{"compound": "BiCl3", "space_group": "R-3c", "method": "r2SCAN", "atomic volume [Å³ per atom]": 29.7, "experiment": "BiCl3 (Pna21): volume = 27.58 Å³/atom (diffraction)"}
{"compound": "BiS2 (bismuth disulfide)", "space_group": "C2/m, No. 12", "method": "r²SCAN+rVV10", "D_calc [g/cm3]": 6.29, "formation energy with respect to competing phases [meV per atom]": 11, "energy of cohesion [eV atom⁻¹]": 3.27}
{"compound": "TcSiP", "space_group": "C2/m, No. 12", "method": "r2SCAN", "atomic volume [Å³ per atom]": 14.0}
{"compound": "Cd2LaNaO4", "space_group": "P2/m, No. 10", "method": "HSE06", "magnetization M [μB/atom]": 0.00}